PBE+D3(BJ) run on MgZnO2 (R-3m), (10-10) surface, 3.5 Å film finished: computed minimum direct band gap = 1.481 eV [observed: MgZnO2 (alloy, P63mc): band gap = 4.5 eV (film)]
PBEsol run on AgBiAsI(112̄0) (R3m, No. 160), film 10.4 angstroms in thickness (remark: doubtful: the cells may differ in a second way, such as a distortion that only some of them made, so their differences needn't come from the stated change) finished: computed minimum direct band gap = 0.920 eV
HSE06@PBE run on ordered Cd₀.₅Hg₀.₅S(112̄0) (R3m, No. 160), film 6.2 angstroms in thickness finished: computed minimum direct band gap = 2.168 eV
HSE06 run on PtS₂ (P3̄m1, No. 164), two-dimensional structure, number of layers: 2 finished: computed minimum direct band gap = 1.897 eV
HSEsol run on TiAsI (P3m1, No. 156) finished: computed minimum direct band gap = 1.397 eV
LDA run on 2H-SnS₂, two-dimensional structure, 1 monolayer finished: computed minimum direct band gap = 1.758 eV [observed: bulk SnS2 (CdI2 type (C6), P-3m1): smallest direct gap = 2.88 eV (direct transition, optical absorption)]
HSE06 run on Ge(001), H-capped slab of thickness 8.6 Å finished: computed minimum direct band gap = 1.827 eV
HSE06@PBE run on ordered In₀.₅Ga₀.₅P₀.₅As₀.₅(010) (Pm, No. 6), film 10.2 angstroms in thickness finished: computed minimum direct band gap = 1.567 eV
HSE06@PBE run on BN (Fmm2, No. 42), two-dimensional structure, number of layers: 2 finished: computed minimum direct band gap = 5.758 eV [observed: BN (hexagonal (h-BN), P63/mmc): smallest direct gap = 6.45 eV (film, doped, 300 K, photocurrent excitation spectroscopy)]
HSE06 run on Y₃In₂N₅ (R3̄m, No. 166) finished: computed minimum direct band gap = 2.756 eV
PBE run on ordered ZnS₀.₂Se₀.₆Te₀.₂(010) (Imm2, No. 44), film 4.0 angstroms in thickness finished: computed minimum direct band gap = 2.436 eV
HSE06@PBE run on ordered Hf₀.₈Zr₀.₂Se₂ (C2/m, No. 12) finished: computed minimum direct band gap = 1.321 eV